Calculated properties

Q: What does PBE0 give for Pb7S5SeTe (R3m)?
A: The volume is 28.0 Å³/atom.

Task: estimate the SOGGA11 result for Ti3Zn2CuGa6 (C2/m).
Answer: volume 15.8 Å³/atom

Task: estimate the PBEsol result for PtPdCu6 (P4/mmm).
Answer: lowest optical phonon at the zone centre (negative if imaginary) 99.85 cm⁻¹, resistivity from phonons at 300 K (in the basal plane) 3.254 μΩ cm, resistivity from phonons at 300 K (along c) 3.190 μΩ cm, electron-phonon coupling constant λ 0.120 and electrons' mean free path at 300 K 29.04 nm

Q: What does HSEsol give for ordered In0.8Al0.2P0.2As0.8 (Imm2)?
A: The computed smallest direct gap is 1.010 eV, the hole mass (harmonic mean over directions) is 0.140 m_e, the shear modulus (Hill average) is 34.31 GPa, the Young's modulus (Hill average) is 88.15 GPa, the Poisson's ratio (Hill average) is 0.285 and the Vickers hardness (empirical estimate) is 5.181 GPa.

Q: What does r2SCAN+rVV10+SOC give for Cu2CdTiS2Se2 (C2)?
A: The volume is 21.3 Å³/atom.

Q: What does PBEsol+U give for EuMg6In2 (P4/mmm) (remark: doubtful)?
A: The density of states within about 0.2 eV of the Fermi level is 0.413 states/eV per atom and the spin polarisation near the Fermi level is -0.78 %.

Q: What does WC give for CaIrO3-type magnesium metagermanate?
A: The volume is 9.4 Å³/atom.
When MgGeO3 (C2/c) is measured, the volume is 10.88 Å³/atom (293 K, diffraction).

Task: estimate the PBEsol+D3 result for InGaSe3 (Cmc2_1) (remark: doubtful: it includes the strain energy of another functional's geometry).
Answer: formation energy -0.54 eV/atom

Q: What does r2SCAN give for Mg2HfO4 (C2/m) ((100) biaxial strain, ε = -0.75%)?
A: The computed band gap is 4.47 eV.

Task: estimate the r2SCAN result for Lu2N (R-3m).
Answer: phonon-limited resistivity at 300 K 36.5 μΩ cm

Q: What does SG4 give for ordered GaP0.5As0.25Sb0.25 (P3m1)?
A: The elastic constant C44 is 31.60 GPa, the Poisson's ratio (Hill average) is 0.273, the Vickers hardness (empirical estimate) is 5.613 GPa, the longitudinal speed of sound in a polycrystal is 4.906 km/s, the transverse speed of sound in a polycrystal is 2.742 km/s and the elastic Debye temperature is 321.6 K.

Q: What does PBEsol give for In4AlGaAs4Sb2 (P1) (remark: doubtful: it relaxed to a cell whose proportions differ from the given one's by over 8%)?
A: The bulk modulus is 54 GPa.

Q: What does HSE06 give for HfIr2Ga (I4/mmm) (-1.6% biaxial strain in the (001) plane)?
A: The density of states within about 0.2 eV of the Fermi level is 0.191 states/eV per atom, the mean Fermi velocity is 10.56 10⁵ m/s, the energy relative to the unstrained cell is 9.105 meV/atom and the mean in-plane stress, positive in tension is -5.906 GPa.

Q: What does r2SCAN give for Rb2BiSbO4 (C2) (uniaxial strain ∥ [100]: +3%, transverse dimensions constant)?
A: The lowest optical phonon at the zone centre (negative if imaginary) is 55.98 cm⁻¹, the mean electronic relative permittivity is 3.515 and the long-wavelength refractive index (mean over directions) is 1.875.

Q: What does QSGW give for B1 yttrium nitride (+1.5% strain applied along the [001] axis)?
A: The computed band gap is 1.37 eV.
In the lab, unstrained YN (Fm-3m) shows a band gap of 1.5 eV.

Q: What does HSE06 give for MoRuCu (I4mm)?
A: The density of states within about 0.2 eV of the Fermi level is 0.616 states/eV per atom and the mean Fermi velocity is 3.505 10⁵ m/s.

Task: estimate the HSE06 result for ScNbSi (P4/nmm).
Answer: computed band gap 0.00 eV

Task: estimate the SevenNet-0 (machine-learned potential) result for Zr3FeRh2 (P4/mmm) (remark: doubtful: it relaxed to a cell whose proportions differ from the given one's by over 8%).
Answer: shear modulus (Hill average) 23.97 GPa, Young's modulus (Hill average) 68.49 GPa, elastic constant C11 174.5 GPa, elastic constant C12 146.0 GPa, elastic constant C13 149.9 GPa and elastic constant C33 212.0 GPa

Task: estimate the r2SCAN result for ordered Al0.5Ga0.5VO4 (C2/m).
Answer: density 4.069 g/cm³, mean distance to the nearest neighbour 1.741 Å, lattice constant a 8.128 Å, lattice constant b 5.535 Å, lattice constant c 5.925 Å and β of the conventional cell 90.08 °

Q: What does HISS give for SnSi4GeC4 (Cm)?
A: The computed band gap is 0.00 eV.

Task: estimate the PBEsol+DMFT result for AgMn2InTe4 (I-42m) ((001) biaxial strain, ε = +1.5%).
Answer: largest lasting moment of a d shell in the paramagnet 4.821 μB and largest instantaneous moment of a d shell 4.840 μB

Task: estimate the HISS result for MgScSi2 (P4/mmm).
Answer: bulk modulus 87 GPa

Task: estimate the HISS result for RuNi4 (R-3m) (remark: doubtful: the cell isn't fully relaxed).
Answer: volume 12.4 Å³/atom

Q: What does PBEsol give for CuVO3 (Cm) (remark: doubtful)?
A: The mean electronic relative permittivity is 7.678 and the long-wavelength refractive index (mean over directions) is 2.771.